Formula  Space group  System  Functional  Calculated smallest direct gap [eV]  lab value
InGaAlAs3  Cm  (010) surface, 8.2 Å film  HSE06@PBE  1.912  -
Si₂N₂O  Cmc2₁  (010) face, 11.1 Å film  PBEsol+D3  3.222  -
w-BN  P6₃mc  (11-20) face, 8.9 Å film  HSE06 hybrid DFT  5.737  BN (hexagonal (layered), P63/mmc): smallest direct gap 6.42 eV (film, 300 K, photocurrent excitation spectroscopy)
ordered SnSe₀.₅Te₀.₅  R-3m  (11-20) face, 4.3 Å film  DFT-LDA  1.114  -
GaAlN2  P-4m2  (100) surface, 7.9 Å film  PBE0@PBE  4.161  -
4H-SiC  -  (10-10) face, 5.4 Å film, hydrogen-capped  HSEsol  4.114  bulk SiC (3C, F-43m): smallest direct gap 6.0 eV (298 K)
rock-salt CaSe  Fm-3m  (110) surface, 4.2 Å film  DFT (PBE)  2.519  bulk CaSe (NaCl type, Fm-3m): smallest direct gap 4.9 eV (single crystal, 2 K, direct gap at X point)
SnCSi₆  R3m  (11-20) face, 3.7 Å film  r²SCAN+rVV10  0.611  -
YTaO₄  P2₁  (100) face, 10.2 Å film  HSE06@PBE  4.854  bulk YTaO4 (C2/c): band gap 5.0 eV (transmittance)
NaBaP  P-62m  (10-10) face, 6.8 Å film  HSE06@PBE  1.114  -
In2Al3P2As3  R3m  (11-20) surface, 6.1 Å film  DFT (PBEsol)  0.491  -
PbSb2O6-type SrSb₂O₆  -  (11-20) face, 10.7 Å film  DFT (PBE)  2.028  -
HfSiO4  Cmmm  -  DFT (PBE)  1.894  -
monoclinic LaTaO₄  P2₁/c  -  DFT (PBEsol)  3.577  -
alpha-Li₂O  -  (110) face, 13.1 Å film  DFT (PBE)  3.445  -
ordered Ga₀.₅Al₀.₅As  P3m1  (11-20) face, 8.0 Å film  GLLB-SC  2.745  -